Ge2SSb4Te7 (#6)
functional: DFT-HSE06
calculated minimum vertical band gap: 0.524 eV

F6NiSr(11-20) (#166), 7.1 Å thin film
functional: HISS
calculated minimum vertical band gap: 5.094 eV

CsGaSe2 (C2/c), (100) surface, 10.5 Å film
functional: DFT (LDA)
calculated minimum vertical band gap: 2.079 eV

HfSeTe(110) (#216), 11.0 Å thin film
functional: HISS
calculated minimum vertical band gap: 0.796 eV

Sn5SrTe6(010) (#12), 13.5 Å thin film
functional: DFT-r2SCAN
calculated minimum vertical band gap: 0.771 eV

As4Ga2In3Sb(11-20) (#160), 6.4 Å thin film
functional: DFT-HSE06
calculated minimum vertical band gap: 1.081 eV

Rb2CuTaSe4 (Fddd), (010) surface, 10.4 Å film
functional: optB88-vdW
calculated minimum vertical band gap: 1.390 eV

Ba4SSe3 (#166)
functional: DFT-HSE06
calculated minimum vertical band gap: 3.077 eV

Pb5S3Se2 (#12)
functional: DFT-r2SCAN
calculated minimum vertical band gap: 0.686 eV

YFBr2 (Immm), sheet, 1 layer
functional: vdW-DF2
calculated minimum vertical band gap: 3.918 eV

N2O6Pd (#14), 2D form, 2-layer stack
functional: rVV10
calculated minimum vertical band gap: 1.443 eV

K2Se3Te(001) (#14), 6.3 Å thin film
functional: DFT-HSE06
calculated minimum vertical band gap: 2.921 eV

AlGaPSb(010) (#8), 8.2 Å thin film
functional: DFT-r2SCAN
calculated minimum vertical band gap: 1.493 eV

BaCd2Cs2O4(010) (#12), 5.9 Å thin film
functional: DFT-HSE06
calculated minimum vertical band gap: 2.884 eV

Cd2GeSe4(101) (#121), 21.0 Å thin film
functional: DFT-r2SCAN
calculated minimum vertical band gap: 1.955 eV

LaAuS2 (R-3m)
functional: DFT-HSE06
calculated minimum vertical band gap: 3.618 eV

AuSe3SrY (#11)
functional: DFT-r2SCAN
calculated minimum vertical band gap: 0.469 eV

Cd5S3SeTe (Imm2), (100) surface, 6.4 Å film
functional: DFT-HSE06
calculated minimum vertical band gap: 1.943 eV

Ge6Se5Te (#8)
functional: rev-vdW-DF2
calculated minimum vertical band gap: 0.572 eV

S2Sr (#15)
functional: DFT-HSE06
calculated minimum vertical band gap: 2.552 eV

In2N4ScY(110) (#99), 11.7 Å thin film
functional: HSE12s
calculated minimum vertical band gap: 1.950 eV

C4Si3W(010) (#8), 6.2 Å thin film
functional: DFT-HSE06
calculated minimum vertical band gap: 0.276 eV

AsCaMgSbSr(100) (#36), 4.5 Å thin film
functional: BLYP
calculated minimum vertical band gap: 0.600 eV

PS3Sn (#148), 2D form, layer count 1
functional: HSEsol
calculated minimum vertical band gap: 2.654 eV

F3GaRb (#2)
functional: DFT-HSE06
calculated minimum vertical band gap: 6.582 eV

C2Mg, (110) thin film, approximately 14 Å thick, with Si on the outermost C sites
functional: DFT-HSE06
calculated minimum vertical band gap: 2.995 eV

TlHgCl3 (Pnma)
functional: MS1
calculated minimum vertical band gap: 2.905 eV
experimental value: band gap 2.74 eV (single crystal, 292 K, optical absorption edge)

AlAs3Ga3Sb (#160)
functional: HSEsol
calculated minimum vertical band gap: 0.634 eV

AlGaSb2 (#31)
functional: GW (G0W0 from r2SCAN)
calculated minimum vertical band gap: 1.135 eV

CaPZn (#12)
functional: DFT-HSE06
calculated minimum vertical band gap: 1.349 eV

BaMgS2 (#59)
functional: HISS
calculated minimum vertical band gap: 3.611 eV

HfZrSSe3 (Cm), sheet, 3 layers
functional: rev-vdW-DF2
calculated minimum vertical band gap: 0.457 eV